Crystal & Symmetry & Case & Theory & Remark & Result & lab value \\
\hline
WTiSiGe & Pmm2 & - & vdW-DF-cx & - & calculated band gap E_g 0.00 eV & - \\
GaAl4P2As3 & R3m & - & OFR2 & - & reciprocal of the direction-averaged inverse hole effective mass 0.256 mₑ & - \\
magnesium metagermanate & R32 & constrained to the MgSiO3 lattice & PBEsol+D3(BJ) & - & calculated band gap E_g 4.04 eV & unstrained MgGeO3 (Pbca): optical gap = 5.68 eV (polycrystal, 295 K, diffuse reflectance) \\
Cd2ZnS2Te & I-4m2 & - & GGA-PBEsol & doubtful & ε_s 11.7 & - \\
HgGaSTe & P-3m1 & - & r2SCAN+D3(BJ) & - & atomic volume 25.4 Å³/atom & - \\
PtCd3 & Pmmm & - & MACE-MPA-0 (machine-learned potential) & - & atomic volume 19.3 Å³/atom & - \\
Na3Ag3Sb2 & R-3m & - & M08-SO & - & calculated band gap E_g 2.52 eV & - \\
WRhNi4 & F-43m & - & SevenNet-0 (machine-learned potential) & - & atomic volume 11.9 Å³/atom & - \\
Ge2Si & I-4m2 & [001], [110] shear strain component = +1.5% & GGA-PBEsol & - & strain energy E_s 1.013 meV/atom; τ_shear 0.997 GPa & - \\
GeSi7 & I-42m & +1% equibiaxial strain in (001) & HSE03 & - & calculated band gap E_g 0.82 eV & - \\
Ag2Ga2SeTe3 & C2 & - & GGA-PBEsol & doubtful: the gap is so narrow that the bands may be inverted & average electron effective mass 0.04 mₑ & - \\
Y2MnCo2 & Immm & - & GGA-PBEsol & - & net spin moment 0.59 μB/atom & - \\
In2CdF4 & I4/mmm & +2.4% equibiaxial strain in (001) & DFT-LDA & - & atomic volume 16.1 Å³/atom & - \\
cubic mercury(II) telluride & F-43m & uniaxial [110] strain of -1.5% & r²SCAN & - & softest optical mode frequency at q = 0 (negative if unstable) 101.2 cm-1 & - \\
AsAlNP & P222_1 & - & GGA-PBEsol & - & softest optical mode frequency at q = 0 (negative if unstable) -286.2 cm-1 & - \\
Cu4SnPbTe6 & Cm & - & GGA-PBEsol & - & density of states N(E) averaged over approximately E_F ± 0.4 eV 0.381 states/eV per atom & - \\
LiCu2VSe4 & P-42m & - & HISS+SOC & - & K_0 21 GPa & - \\
Sr4SeS3 & Cmmm & - & HISS+SOC & doubtful & average electron effective mass 0.39 mₑ & - \\
LiAgF2 & P63/mmc & - & HSE & - & formation energy -2.05 eV per atom & - \\
TiNbFe & Imma & - & HSE & - & softest optical mode frequency at q = 0 (negative if unstable) 38.25 cm-1 & - \\
scandium monotelluride & P6_3/mmc & - & WC & - & softest optical mode frequency at q = 0 (negative if unstable) 78.87 cm-1 & - \\
trirutile MgBi2O6 & - & +0.5% equibiaxial strain in (001) & r2SCAN+SOC & - & atomic volume 12.8 Å³/atom & - \\
K2NaNbO4 & I-4 & - & GGA-PBEsol & doubtful & reciprocal of the direction-averaged inverse hole effective mass 4.250 mₑ & - \\
BaLaZn4 & P6/mmm & - & HSE & - & softest optical mode frequency at q = 0 (negative if unstable) 41.16 cm-1 & - \\
Hf2ZrSe2Te4 & P3m1 & +1.6% axial strain along [11-20] at fixed cross-section & DFT-LDA & - & density of states N(E) averaged over approximately E_F ± 0.2 eV 0.227 states/eV per atom & - \\
Y3Cu3SiGe2 & P-62m & - & DFT-LDA & - & atomic volume 17.3 Å³/atom & - \\
RhAg2 & I4/mmm & - & HSEsol & - & density of states N(E) averaged over approximately E_F ± 0.2 eV 0.392 states/eV per atom; spin polarization near E_F -35.09 %; maximum local spin moment 1.183 μB & - \\
FeAu3 & I4/mmm & - & HSE & - & density of states N(E) averaged over approximately E_F ± 0.2 eV 0.227 states/eV per atom; spin polarization near E_F 6.26 %; maximum local spin moment 3.634 μB & FeAu3 (alloy, Fm-3m): ordered moment = 3 μB (for Fe, SQUID magnetometry) \\
Ga3Al2P4Bi & R3m & - & MACE-MPA-0 (machine-learned potential) & without LO-TO splitting & highest optical phonon frequency at Γ 427 cm-1 & - \\
Ca2CdI6 & P-31m & - & rVV10 & - & atomic volume 38.8 Å³/atom & - \\
Li4SnSiS6 & Cm & - & HSE & - & calculated band gap E_g 3.53 eV & - \\
lithium hexachlorohafnate & R-3 & -3% axial strain along [11-20] at fixed cross-section & HSE06+D3 & without LO-TO splitting & highest optical phonon frequency at Γ 344 cm-1 & - \\